First-principles data

[r²SCAN] NiFe2Cr2O8 (Cmce): largest single-site spin moment (m_max) = 4.030 μ_B
[PBEsol] AgCrF6K2 (Fm-3m, no. 225): largest single-site spin moment (m_max) = 2.796 μ_B
[PBE+U] F12Fe3Sb (Im-3m, no. 229): largest single-site spin moment (m_max) = 4.430 μ_B
[r²SCAN] β-MnO2 (P42/mnm, no. 136): largest single-site spin moment (m_max) = 2.376 μ_B; vs experimental value: ordered moment = 2.34 μB (for Mn)
[PBE] CrNiO4 (Cmcm, no. 63): largest single-site spin moment (m_max) = 1.505 μ_B
[PBE+U] AsFe3O7 (R3m, no. 160): largest single-site spin moment (m_max) = 4.260 μ_B
[PBE] B6Cd2Co21 (Fm-3m, no. 225): largest single-site spin moment (m_max) = 1.750 μ_B
[WC] cubic LaCoO3 (Pm-3m) (remark: doubtful): largest single-site spin moment (m_max) = 1.394 μ_B
[PBEsol] Cr2O3 (R-3c), +1% biaxial strain in the (11-20) plane, other dimensions held: largest single-site spin moment (m_max) = 2.554 μ_B, E_strained − E_unstrained = 2.644 meV atom⁻¹, average in-plane stress (tensile positive) = 5.049 GPa; vs experimental value: unstrained Cr2O3 (R-3c): ordered moment = 2.8 μB (for Cr, 4.2 K)
[PBE+U] CuF6NiRb2 (Fm-3m, no. 225): largest single-site spin moment (m_max) = 1.800 μ_B
[PBE+U] LiO4PdV (Imma, no. 74): largest single-site spin moment (m_max) = 0.000 μ_B
[PBE+U] K4Na2Mn2O7 (P21/c): largest single-site spin moment (m_max) = 2.870 μ_B
[LDA] CrPCl (P3m1): largest single-site spin moment (m_max) = 2.481 μ_B
[HSEsol] S3SeV2, isolated sheet (remark: doubtful: the run may have ended in a false, metastable or unconverged electronic or spin state): largest single-site spin moment (m_max) = 1.196 μ_B
[PBE] Li2Ni3NbO8 (P63mc), -1.5% biaxial strain in the (0001) plane: largest single-site spin moment (m_max) = 0.723 μ_B, E_strained − E_unstrained = 3.772 meV atom⁻¹, average in-plane stress (tensile positive) = -3.938 GPa
[r²SCAN] CdMnSe2 (Cm), +0.75% uniaxial strain along [001]: largest single-site spin moment (m_max) = 4.229 μ_B
[r²SCAN] Cr7MgO12 (Im-3, no. 204): largest single-site spin moment (m_max) = 3.040 μ_B
[PBEsol] CaMnAsBi (I4/mmm): largest single-site spin moment (m_max) = 3.452 μ_B
[r²SCAN] Na3NiO4Pd (Cmcm, no. 63): largest single-site spin moment (m_max) = 0.610 μ_B
[r2SCAN+rVV10] Co2HfO8W (Amm2, no. 38) (remark: not the ground state): largest single-site spin moment (m_max) = 2.799 μ_B
[PBEsol] MnNb2O6 (P42/mnm, no. 136), -1.6% strain applied along the [110] axis: largest single-site spin moment (m_max) = 3.774 μ_B, E_strained − E_unstrained = 2.852 meV atom⁻¹, uniaxial stress (tension positive) = -4.897 GPa
[LAK] double perovskite Ba2CaIrO6: largest single-site spin moment (m_max) = 1.746 μ_B
[PBE+U] Cd2Eu2PSi (Pmmn, no. 59): largest single-site spin moment (m_max) = 6.780 μ_B
[PBE+U] AgAuGdIn4 (Pnma, no. 62): largest single-site spin moment (m_max) = 6.960 μ_B
[HSE06] CrCuHfSe4 (P2/m, no. 10), -2% strain applied along the [001] axis: largest single-site spin moment (m_max) = 3.113 μ_B
[PBE] Ba2O6RuTi (P4/mmm, no. 123) (remark: doubtful): largest single-site spin moment (m_max) = 0.472 μ_B
[HSE06] CoNiBr4, sheet: largest single-site spin moment (m_max) = 2.626 μ_B
[LDA] IrNa4O4 (I4/m, no. 87), -3.6% strain applied along the [110] axis: largest single-site spin moment (m_max) = 1.564 μ_B, D(E) averaged from about 0.2 eV below to about 0.2 eV above EF = 0.464 states/eV per atom, spin polarization ratio near the Fermi energy = -5.93 %, E_strained − E_unstrained = 6.272 meV atom⁻¹, uniaxial stress (tension positive) = -4.448 GPa
[r²SCAN] olivine MnNaO4P (Pnma, no. 62): largest single-site spin moment (m_max) = 4.580 μ_B
[r²SCAN] Ba3O5V (I4/mcm, no. 140): largest single-site spin moment (m_max) = 0.698 μ_B
[mBJ] Na2H4NiSe2O10 (P-1), +2% biaxial strain in the (100) plane, other dimensions held: largest single-site spin moment (m_max) = 1.848 μ_B
[PBE0] CrNaP2S7 (C2, no. 5): largest single-site spin moment (m_max) = 2.997 μ_B